Calculated properties

potassium sodium aluminum fluoride KNa₂AlF₆ (Fm-3m) by hybrid DFT (HSE06) => calculated least direct gap 7.49 eV
ordered BaSnTe₀.₅S₁.₅ (Pc) by DFT (r2SCAN) => calculated least direct gap 0.78 eV
Hf₂N₂S (Immm) by hybrid DFT (HSE06) => calculated least direct gap 3.20 eV
SnGeSe2 (Pmc21) by hybrid DFT (HSE06) => calculated least direct gap 1.48 eV, calculated band gap with spin-orbit coupling 1.10 eV
rock-salt KH by HSE06+D3 => calculated least direct gap 4.53 eV, density 1.59 g/cm³, energy above competing phases -95 meV/atom [measured: density = 1.43 g/cm³ (rock salt, X-ray density)]
ordered Cd₀.₅Zn₀.₅S (P-4m2) by hybrid DFT (HSE06) => calculated least direct gap 2.54 eV
Li4Cu3Ti2O9 (C2/m) by DFT (r2SCAN) => calculated least direct gap 1.42 eV
K₃RhH₆F₁₂ (R-3) by hybrid DFT (HSE06) => calculated least direct gap 4.90 eV
ordered Sn₀.₅Ge₀.₅I₂ (Pm) by HSE06+D3 => calculated least direct gap 1.60 eV, calculated band gap with spin-orbit coupling 1.24 eV, density 5.19 g/cm³, energy above competing phases 48 meV/atom
Si₂P₆O₃F₂ (P2) by hybrid DFT (HSE06) => calculated least direct gap 1.36 eV
Ag2TaNbO6 (P21) by hybrid DFT (HSE06) => calculated least direct gap 3.35 eV, calculated band gap with spin-orbit coupling 3.25 eV
LuBeF5 (Pnma) by DFT (r2SCAN) => calculated least direct gap 7.93 eV
2H-Ge₀.₅Si₀.₅ by hybrid DFT (HSE06) => calculated least direct gap 1.12 eV
bismuth tantalum oxide BiTaO₄ (P2/c) by DFT (r2SCAN) => calculated least direct gap 3.17 eV [measured: BiTaO4 (P-1): band gap = 2.77 eV (powder, UV-visible diffuse reflectance)]
SrSbO3 (P21/c) by hybrid DFT (HSE06) => calculated least direct gap 2.87 eV
ZnGeTeO₆ (P312) by hybrid DFT (HSE06) => calculated least direct gap 4.07 eV